Calculated properties

Ga₃Co₆Mn₆Ge [R3m, no. 160]
functional: DFT (r2SCAN)
mean atomic volume: 12.1 Å3/atom

UAgF₆ [P4₂/mcm, no. 132]
functional: r2SCAN+U
mean atomic volume: 16.0 Å3/atom

BaCu3Sn4O12 [Im-3]
functional: r2SCAN+U
mean atomic volume: 11.6 Å3/atom

UCaLi₂F₈ [I4̄, no. 82]
functional: r2SCAN+U
mean atomic volume: 12.5 Å3/atom

Cr₂TiPo₄ [C2/m, no. 12]
functional: DFT (r2SCAN)
mean atomic volume: 27.9 Å3/atom

AlZn₄ [R3̄m, no. 166]
functional: DFT (r2SCAN)
mean atomic volume: 14.7 Å3/atom

HfTi3C4 [R-3m]
functional: DFT (r2SCAN)
mean atomic volume: 10.7 Å3/atom

Lu₂SrS₄ [Pnma, no. 62]
functional: r2SCAN+rVV10
mean atomic volume: 23.3 Å3/atom

In₅Y₃O₁₂ [Ia3̄d, no. 230]
functional: r2SCANh
mean atomic volume: 13.6 Å3/atom

Er3AsS2 [P-3m1]
functional: DFT (r2SCAN)
mean atomic volume: 21.3 Å3/atom

A15 Nb3Sn [Pm-3n]
functional: DFT-PBEsol
mean atomic volume: 18.2 Å3/atom
observed: volume 18.49 Å³/atom (diffraction)

Ni₂ZnO₄ [I4₁/a, no. 88]
functional: DFT (r2SCAN)
mean atomic volume: 9.8 Å3/atom

PtNiSi₂ [P2₁/m, no. 11]
functional: DFT (r2SCAN)
mean atomic volume: 13.5 Å3/atom

Ti₂AlO₅ [Cmcm, no. 63]
functional: DFT (r2SCAN)
mean atomic volume: 10.8 Å3/atom

HgAg₂GeSe₄ [I4̄, no. 82]
functional: hybrid DFT (HSE06)
mean atomic volume: 26.8 Å3/atom

ZnCuZr₄ [P4/mcc, no. 124]
functional: DFT (r2SCAN)
mean atomic volume: 19.5 Å3/atom

Co₂Sc₅ [C2/c, no. 15]
functional: DFT (r2SCAN)
mean atomic volume: 19.6 Å3/atom

Sc₅Te₃ [P6₃/mcm, no. 193]
functional: r2SCAN+rVV10
mean atomic volume: 22.5 Å3/atom

Li5Fe7O12 [C2]
functional: r2SCAN+U
mean atomic volume: 9.1 Å3/atom

Cs₂Se₃ [Cmc2₁, no. 36]
functional: optB86b-vdW
mean atomic volume: 36.5 Å3/atom
observed: volume 37.86 Å³/atom (diffraction)

Bi₂NiHf₄ [I4/mcm, no. 140]
functional: DFT (r2SCAN)
mean atomic volume: 22.3 Å3/atom

Mn3(AsO4)2 [I-4]
functional: r2SCAN+U
mean atomic volume: 12.4 Å3/atom
observed: Mn3(AsO4)2 (P21/c): volume 13.01 Å³/atom (293 K, diffraction)

Ga₅Y₉S₂₁ [R3, no. 146]
functional: hybrid DFT (HSE06)
mean atomic volume: 21.1 Å3/atom

Sb₃Se₄ [C2/m, no. 12]
functional: r2SCAN+rVV10
mean atomic volume: 27.6 Å3/atom